Simulation summary

1. YMg2NbO6 (R3): DFT-HSE06 computed VBM–CBM gap 5.41 eV
2. FeCoP (P4/nmm): DFT-r2SCAN computed VBM–CBM gap 0.00 eV
3. LuHfN2Cl (P3m1): r2SCAN+rVV10 volumetric mass density 8.51 g/cm³, signed distance to the hull of all other phases (positive above) 44 meV per atom, cohesion energy 6.57 eV atom⁻¹
4. NaMgN (P4/nmm): r2SCAN+rVV10 total magnetic moment per atom 0.00 μB per atom
5. LiLaAu4O8 (Pmm2): DFT-r2SCAN total magnetic moment per atom 0.00 μB per atom
6. LiCoVF7 (P-1): r2SCAN+U total magnetic moment per atom 0.00 μB per atom
7. Ba2AuScO4 (P4/mmm): DFT-HSE06 computed minimum direct energy gap 3.10 eV
8. BaFeSi2O6 (I4/mmm): DFT-r2SCAN atomic volume 14.2 Å³/atom
9. GaTeBr (Pnma): DFT-HSE06 computed VBM–CBM gap 2.96 eV
10. AgTcF7 (C2/c): r2SCAN+rVV10 max. atomic moment 0.98 Bohr magnetons, μ0M 0.00 T, magnetic energy difference ΔE = E_other − EFM (lowest-energy other order) -81 meV per magnetic atom
11. Ni(CN)2 (C2/m): DFT-r2SCAN enthalpy of formation 0.29 eV atom⁻¹; vs expt.: Ni(CN)2 (phase not stated): formation enthalpy 30.5 kcal/mol, or 0.265 eV/atom (298 K, precipitated)
12. ReAlGe (P4/nmm): DFT-r2SCAN volumetric mass density 11.04 g/cm³, signed distance to the hull of all other phases (positive above) 44 meV per atom, cohesion energy 5.22 eV atom⁻¹
13. CsFeNbO4 (I-4): DFT-PBE enthalpy of formation -2.04 eV atom⁻¹
14. BiCuSCl2 (Cmcm): DFT-HSE06 computed VBM–CBM gap 1.64 eV; vs expt.: band gap 1.25 eV (orthorhombic Cmcm, powder, UV-vis-NIR diffuse reflectance)
15. CrPS3 (P63): DFT-PBE total magnetic moment per atom 0.00 μB per atom
16. Sn2C3Cl4 (P-3m1): r2SCAN+rVV10 volumetric mass density 3.33 g/cm³, signed distance to the hull of all other phases (positive above) 74 meV per atom, cohesion energy 4.66 eV atom⁻¹, DOS(EF) 0.01 per eV per atom
17. LiNiB (P6222): DFT-r2SCAN computed VBM–CBM gap 0.00 eV
18. BaCrAs2 (Imm2): DFT-PBE computed VBM–CBM gap 0.00 eV
19. NaLaSb2 (P63/mmc): r2SCAN+rVV10 enthalpy of formation -0.85 eV atom⁻¹
20. Cs2Na2TiTe4 (P42/mcm): DFT-r2SCAN total magnetic moment per atom 0.00 μB per atom
21. zinc cyanamide (ZnCN2) (I-4m2): r2SCAN+D4 (remark: without LO-TO splitting) top zone-centre optical mode 2111 cm⁻¹
22. Ta9Ni2Os2C7 (I4/mmm): DFT-r2SCAN volumetric mass density 15.24 g/cm³, signed distance to the hull of all other phases (positive above) 6 meV per atom, cohesion energy 8.11 eV atom⁻¹, DOS(EF) 0.29 per eV per atom
23. K2Mn3V8O17 (P1): r2SCAN+U (remark: the magnetic order is undecided) max. atomic moment 4.05 Bohr magnetons, μ0M 0.00 T, magnetic energy difference ΔE = E_other − EFM (lowest-energy other order) -14 meV per magnetic atom
24. CsC2N3 (R3), no spin: DFT-r2SCAN computed VBM–CBM gap 2.75 eV